We ran LAK on AuNaTe4 (space group No. 13) (under an applied pressure of 8 GPa) and found that its calculated bandgap energy is 0.31 eV.

When BeMnSeS (space group No. 25) is calculated with LDA (remark: not the ground state), the calculated bandgap energy is 0.00 eV.

Experimentally, unstrained TaSe2 (P63/mmc) has a band gap of 0 eV (a metal, no gap). When TaSe2 (tantalum(IV) selenide) (space group No. 194) ((0001) biaxial strain, ε = +0.75%) is calculated with PBE+D3(BJ), the calculated bandgap energy is 0.00 eV.

When a freestanding sheet of WSeTe (+2.25% uniaxial strain along the shortest lattice vector, other dimensions fixed) is calculated with LDA, the calculated bandgap energy is 1.40 eV.

Measurements on ZnTe (phase not stated) find a band gap of 2.26 eV (300 K, direct; zincblende and wurtzite not distinguished). We ran HSEsol on ZnTe (zinc telluride) (space group No. 186) (initial structure: P63mc, variant 1) and found that its calculated bandgap energy is 2.14 eV.

Experimentally, MgZn2O3 (alloy, P63mc) has a band gap of 3.99 eV (film, optical transmission). When MgZn2O3 (space group Imm2) (+3% biaxial strain in the (001) plane, other dimensions held) is calculated with WC, the calculated bandgap energy is 1.23 eV.

When B1 tantalum(IV) carbide is calculated with PBEsol+SOC, the calculated bandgap energy is 0.00 eV.

When GeSiO4 (space group Cmmm) (-1.5% biaxial strain in the (001) plane) is calculated with HSE06@PBE, the calculated bandgap energy is 5.28 eV.

We ran PBE+D3(BJ) on AsSb3STe5 (space group No. 160) and found that its calculated bandgap energy is 0.30 eV.

We ran r2SCAN+rVV10 on layered perovskite Sr2RuO4 (space group I4/mmm) (-2.25% biaxial strain in the (001) plane) and found that its calculated bandgap energy is 0.00 eV.

We ran PBE on Ba2AlAsSe6 (space group P4/mmm) and found that its calculated bandgap energy is 0.00 eV.

When CdTaVO6 (space group P-1) (P-1 order with 67% unlike pairs) is calculated with HSEsol, the calculated bandgap energy is 3.68 eV.